Sr3AlO4F (I4/mcm) | an estimate of Ce³⁺'s light (PBEsol ΔSCF and a learned potential's force constants) | estimated ΔE_Stokes(Ce³⁺): 0.16 eV | estimated spectral width of each of the two luminescence bands of trivalent cerium at 300 K: 164 meV
CoU (Pm-3m) | r2SCAN meta-GGA | magnetic moment: 0.78 μB per atom
CoUSb2(0 0 1) slab (P4/nmm) | RPBE | RPBE adsorption energy of OH: -1.40 eV
Y3AsO6 (P-1) | r²SCAN+rVV10 | mass per unit volume: 4.81 g/cm3 | cohesive energy: 6.54 eV per atom
half-Heusler BiNiMg | r2SCAN meta-GGA | E_f: -0.21 eV per atom
RbI5 (Cc), NSP calculation | r²SCAN+rVV10 | E_f: -0.56 eV per atom
BeSr2Ge2O7 (P-42_1m) | r2SCAN meta-GGA | lowest direct bandgap of the r²SCAN bands used as model input: 4.64 eV
ThPd2GeSi (I4mm), (101) surface | r²SCAN+rVV10 | surface energy per unit area: 1.86 J m⁻²
HgPtSrBa (F-43m) | a learned potential, on slabs that it relaxed and DFT didn't | ⟨γ⟩_Wulff (MLIP-relaxed slabs, not DFT-relaxed): 0.61 J m⁻² | area fraction of the dominant facet family in the Wulff shape (MLIP-relaxed slabs, no DFT relaxation): 67 % | flatness of the Wulff construction from slabs optimized with a machine-learned interatomic potential and not with DFT: 1 | elongation of the Wulff construction from slabs optimized with a machine learning interatomic potential but not with DFT: 1 | Wulff shape sphericity (MLIP-relaxed slabs, no DFT relaxation): 0.97
Ge, doped with 10^19.8 cm⁻³ Ga, grown at 820 °C | HSE (25% exact exchange in Si, 33% in Ge) defect energies with mass action (remark: an upper limit) | log10 of the number of compensating elementary charges per cm³: 12
GaP doped with cadmium to 3×10¹⁶ cm⁻³ and strained by +0.6% | VASP (PBEsol) (remark: the next with an even envelope) | energy difference between the ground state and the next level: 31.9 meV
B1 ThC | GGA-PBE | E_f: -0.28 eV per atom [expt.: formation enthalpy = -0.6418 eV/atom (298 K, standard enthalpy of formation)]
GdLaBr6 (R3) | r²SCAN+rVV10 | mass per unit volume: 4.32 g/cm3 | energy above the lowest-energy combination of other phases: 76 meV atom⁻¹ | cohesive energy: 4.31 eV per atom
Mo2N (I4_1/amd) | r2SCAN meta-GGA | mass per unit volume: 9.54 g/cm3 | energy above the lowest-energy combination of other phases: 44 meV atom⁻¹ | cohesive energy: 5.67 eV per atom | DOS at the Fermi level: 0.67 per eV per atom [expt.: density = 9.3 g/cm³ (β, tetragonal)]
Rh2SmCa2(0 0 1) slab (C2/m) | PET-MAD | MLIP molecular adsorption energy of N2 (MLIP-relaxed structures): -0.56 eV
Ni2Be (I4/mmm), (110) surface, no spin | GGA-PBE | surface energy per unit area: 2.38 J m⁻²
GaInAs2 at −2% strain | golden rule on k·p from HSE with spin-orbit coupling, exact exchange interpolated by composition | second-order radiative rate coefficient B: 1.63 10⁻¹⁰ cm³/s
grossite Al4CaO7 | r²SCAN+rVV10 | E_f: -3.35 eV per atom [expt.: formation enthalpy = -3999 kJ/mol (grossite, 298 K)]
Ca2CuAsF2 (P63/mmc) | r2SCAN meta-GGA | mass per unit volume: 4.16 g/cm3 | energy above the lowest-energy combination of other phases: 91 meV atom⁻¹ | cohesive energy: 4.62 eV per atom
Ga-doped Si (10^19.6 cm⁻³) grown at 1200 °C | Our DFT code (r²SCAN) | log₁₀ of the valence-band hole concentration in cm⁻³: 19.60 | acceptor ionization energy: 0.0398 eV | log₁₀(solubility/cm⁻³): 20.51 | supersaturation expressed as a chemical potential difference: -0.433 eV
TlF (Pbcm) | r²SCAN+rVV10 | mass per unit volume: 9.07 g/cm3 | energy above the lowest-energy combination of other phases: -239 meV atom⁻¹ | cohesive energy: 3.51 eV per atom [expt.: density = 8.23 g/cm³ (277 K), cohesive energy = 582 kJ/mol (heats of formation)]
LaLuSe3 (Cmcm), interstitial H | r²SCAN+rVV10, against HSE06's band edges | position of the defect's donor level below E_CBM: 0.21 eV | Hi acceptor level above the VBM: 0.90 eV | deepest defect transition level, from the nearer of the VBM and CBM: 0.21 eV
CsBS2 (P-6m2) | HSE06 hybrid DFT | calculated minimum direct energy gap: 2.97 eV
ThGeS (P4/nmm) | r2SCAN meta-GGA | mass per unit volume: 8.24 g/cm3 | energy above the lowest-energy combination of other phases: 14 meV atom⁻¹ | cohesive energy: 5.83 eV per atom | DOS at the Fermi level: 0.25 per eV per atom [expt.: density = 8.46 g/cm³ (tetragonal, powder, X-ray density)]